{"compound": "rhombohedral lanthanum gallium oxide", "space_group": "R-3c, no. 167", "method": "PET-OMAD-S (machine-learned potential)", "average volume per atom [A^3/atom]": 11.9, "measured": "volume = 11.91 Å³/atom (diffraction)"}